Computed values

According to hybrid DFT (HSE06), rhombohedral Hg4MgS4Se [R3m] (biaxial ε∥ = -0.8%, (0001) plane) has a calculated Eg (direct) of 0.774 eV, a strain energy per atom of 1.038 meV per atom and a direction-averaged in-plane stress σip (positive for tension) of -0.798 GPa.
According to HSEsol, parascandolaite (potassium magnesium fluoride) (+3.38% shear, axes [001] and [110]) has a calculated Eg (direct) of 9.787 eV, a strain energy per atom of 2.216 meV per atom and a shearing stress (τ) of 1.696 GPa.
According to mTASK, rhombohedral aluminum monoselenide [R3m] has a calculated Eg (direct) of 3.842 eV.
According to B3LYP, trigonal Ga2BP3 [P3m1] has a calculated Eg (direct) of 2.150 eV.
According to mTASK, In2P2S2Te5Se [P1] (-0.5% uniaxial strain along [010]) has a calculated Eg (direct) of 1.672 eV.
According to hybrid DFT (HSE06), orthorhombic ordered ZnS0.5Se0.5 [Pmm2] has a calculated Eg (direct) of 2.766 eV.
According to GW (G0W0@r2SCAN), Ruddlesden-Popper ZrBa2O4 (biaxial ε∥ = -4.5%, (001) plane) has a calculated Eg (direct) of 4.806 eV.
According to DFT (PBEsol), orthorhombic AgLiTe [Cmme] has a calculated Eg (direct) of 2.163 eV.
At the hybrid DFT (HSE06) level, wurtzite SiGe [P63mc] shows a calculated Eg (direct) of 1.139 eV.
At the DD-r2SCANH level, orthorhombic ZnCd2MgTe4 [Pmm2] shows a calculated Eg (direct) of 2.452 eV.
According to LDA (VWN), zircon-type ZrSiO4 has a calculated Eg (direct) of 4.845 eV.
At the SCAN+rVV10 level, HfZrSi4C6 [Cm] shows a calculated Eg (direct) of 0.632 eV.
According to DD-RSH-CAM, MoSnO4 [P213] (+3% biaxial strain in the (001) plane, other dimensions held) has a calculated Eg (direct) of 5.006 eV.
At the hybrid DFT (HSE06) level, Mg2CdHgZnS5 [Cm] shows a calculated Eg (direct) of 2.600 eV.
At the optB88-vdW level, rhombohedral GeBi2Te4 [R-3m] shows a calculated Eg (direct) of 0.663 eV. Experimentally, it has a band gap of 0.2 eV.
At the SOGGA11-X level, orthorhombic Al2MgSe4 [Cccm] shows a calculated Eg (direct) of 4.115 eV.